{"compound": "tetragonal RbSrSb", "space_group": "P4/nmm, no. 129", "method": "r2SCAN+rVV10", "volume [Å³/atom]": 45.0}
{"compound": "orthorhombic BaCdTe2", "space_group": "Pnma, no. 62", "method": "r2SCAN meta-GGA", "net moment [μB/atom]": 0.00}
{"compound": "orthorhombic HfGeTe4", "space_group": "Pmn2_1, no. 31", "method": "r2SCAN meta-GGA", "volume [Å³/atom]": 33.1, "experiment": "HfGeTe4 (Cmc21): volume 29.03 Å³/atom (290 K, diffraction)"}
{"compound": "hexagonal CsNbS2", "space_group": "P6_3/mmc, no. 194", "method": "r2SCAN+rVV10", "density [g/cm³]": 5.41, "energy above competing phases [meV/atom]": 99, "cohesive energy [eV/atom]": 4.76}
{"compound": "tetragonal HgZnGeSe4", "space_group": "P-42c, no. 112", "method": "r2SCAN+rVV10", "energy of formation [eV/atom]": -0.40}
{"compound": "monoclinic PbBi2O5", "space_group": "C2/c, no. 15", "method": "DFT (PBE)", "energy of formation [eV/atom]": -1.01}
{"compound": "monoclinic PdOsAs2Se2", "space_group": "P2_1, no. 4", "method": "r2SCAN meta-GGA", "electronic permittivity": 27.35}
{"compound": "LaSCl", "space_group": "P4/nmm", "method": "HSE06 hybrid DFT", "computed least direct gap [eV]": 4.00}
{"compound": "orthorhombic KNaZn2P2", "space_group": "Pmma, no. 51", "method": "rev-vdW-DF2", "net moment [μB/atom]": 0.00}
{"compound": "rhombohedral Bi2ZrB2O8", "space_group": "R-3m, no. 166", "method": "HSE06 hybrid DFT", "computed band gap [eV]": 4.32}
{"compound": "cubic CuZnSb", "space_group": "F-43m, no. 216", "method": "r2SCAN meta-GGA", "energy of formation [eV/atom]": 0.13}
{"compound": "rhombohedral sodium hexafluorobismuthate", "space_group": "R-3, no. 148", "method": "r2SCAN meta-GGA", "computed least direct gap [eV]": 3.94}